formula & space group & system & experiment & theory & result \\
\hline
rhombohedral In2 P2 Sr1 & R-3m & (11-20) face, 6.1 Å slab & - & HSEsol & calculated direct gap E_g,dir 0.252 eV \\
BiSbSTe2 & Cm & sheet, 1 layer & - & optB88-vdW & calculated direct gap E_g,dir 1.101 eV \\
trigonal Pb2 S2 Sn1 Te1 & P-3m1 & (10-10) face, 14.8 Å slab & - & hybrid DFT (HSE06) & calculated direct gap E_g,dir 1.490 eV \\
monoclinic Ag1 In1 S1 Te1 & Cc & (010) face, 4.3 Å slab & - & hybrid DFT (HSE06) & calculated direct gap E_g,dir 2.665 eV \\
hexagonal Cs1 S2 Sc1 & P6_3/mmc & (11-20) face, 3.8 Å slab & - & SOGGA & calculated direct gap E_g,dir 2.719 eV \\
monoclinic Cd3 S3 Te1 Zn1 & Cm & - & - & DFT (LDA) & calculated direct gap E_g,dir 0.217 eV \\
wurtzite-derived Mg2SbN3 & Cmc21 & (100) surface, 15.4 Å film & - & hybrid DFT (HSE06) & calculated direct gap E_g,dir 2.744 eV \\
orthorhombic Cd2 S3 Se2 Zn3 & Imm2 & (100) face, 6.0 Å slab & - & HSEsol+SOC & calculated direct gap E_g,dir 2.611 eV \\
TaIrZn2 & F-43m & - & - & HISS & calculated direct gap E_g,dir 1.617 eV; harmonic average of the effective mass of holes over crystal directions 0.458 m_0 \\
rhombohedral Cd1 Hg2 S5 Zn2 & R3m & - & - & r2SCAN+SOC & calculated direct gap E_g,dir 0.650 eV \\
tetragonal At2 Cl2 Cs2 Pb1 & I4/mmm & (100) face, 11.3 Å slab & - & HSEsol & calculated direct gap E_g,dir 3.229 eV \\
rhombohedral potassium hexafluorophosphate (KPF6) & R-3 & (11-20) face, 14.6 Å slab & - & DFT (r2SCAN) & calculated direct gap E_g,dir 8.527 eV \\
rhombohedral silver aluminum disulfide (AgAlS2) & R-3m & (11-20) face, 12.3 Å slab & bulk AgAlS2 (chalcopyrite, I-42d): band gap 3.13 eV & HSEsol & calculated direct gap E_g,dir 2.767 eV \\
tetragonal C1 Si7 & I-42m & (100) face, 7.8 Å slab & - & HISS & calculated direct gap E_g,dir 0.390 eV \\
orthorhombic Cd2 Hg2 Mg1 Te5 & Imm2 & (100) face, 9.2 Å slab & - & HSE12s & calculated direct gap E_g,dir 1.867 eV \\
rhombohedral Cl1 H1 Li2 & R-3m & (11-20) face, 15.0 Å slab & - & HSE06@PBE & calculated direct gap E_g,dir 4.836 eV \\
Ag1 Rb1 S3 & - & (001) surface slab, roughly 10 angstroms thick, using the ordered phase's crystallographic axes, outermost sulfur atoms replaced by tellurium & - & sX-LDA & calculated direct gap E_g,dir 1.969 eV \\
monoclinic Hf2 Mg3 N6 Ti1 & C2/m & (100) face, 19.8 Å slab & - & hybrid DFT (HSE06) & calculated direct gap E_g,dir 1.925 eV \\
hexagonal As1 Ca2 Cu2 Sb1 & P-6m2 & (11-20) face, 4.3 Å slab & - & DFT (r2SCAN) & calculated direct gap E_g,dir 1.275 eV \\
MgZnSi2O6 & C2/c & - & - & HISS & calculated direct gap E_g,dir 7.204 eV \\
monoclinic Cd1 Pb3 Se1 Te3 & Cm & - & - & HISS & calculated direct gap E_g,dir 1.388 eV; harmonic average of the effective mass of holes over crystal directions 0.261 m_0 \\
orthorhombic Al1 In2 Sb3 & Imm2 & - & - & hybrid DFT (HSE06) & calculated direct gap E_g,dir 0.885 eV \\
Ta3AsP2 & P-6m2 & (11-20) surface, 6.6 Å film & - & hybrid DFT (HSE06) & calculated direct gap E_g,dir 0.551 eV \\
orthorhombic Bi2 Se2 Te1 & Immm & - & Bi2 Se2 Te1 (alloy, R-3m): band gap 0.25 eV (ARPES at 10-80 K) & OFR2 & calculated direct gap E_g,dir 0.585 eV \\
monoclinic Br6 In1 Rh1 & C2 & free-standing 2D crystal, 2L & - & HSE06+D3 & calculated direct gap E_g,dir 3.244 eV \\
WO2F2 & Cc & - & - & rev-vdW-DF2 & calculated direct gap E_g,dir 2.957 eV \\
monoclinic Se2 Te1 & C2 & - & - & HISS & calculated direct gap E_g,dir 2.138 eV; harmonic average of the effective mass of holes over crystal directions 0.339 m_0 \\
monoclinic S3 Se3 Ti1 Zr2 & Cm & free-standing 2D crystal, 2L & - & HSEsol & calculated direct gap E_g,dir 0.965 eV \\
tetragonal Si1 Te4 Tl2 Zn1 & I-42m & (100) face, 16.7 Å slab & - & hybrid DFT (HSE06) & calculated direct gap E_g,dir 1.212 eV \\
SiN2 & Pa-3 & (001) surface, 11.1 Å film & - & HSEsol & calculated direct gap E_g,dir 4.799 eV \\
SrTe & P63/mmc & (10-10) surface, 15.9 Å film & bulk SrTe (Fm-3m): smallest direct gap 3.6 eV (optical spectroscopy) & DFT (r2SCAN) & calculated direct gap E_g,dir 2.233 eV \\
orthorhombic Ag2 Ba1 Se2 Si1 Te2 & Fmm2 & (110) face, 14.5 Å slab & - & hybrid DFT (HSE06) & calculated direct gap E_g,dir 1.932 eV \\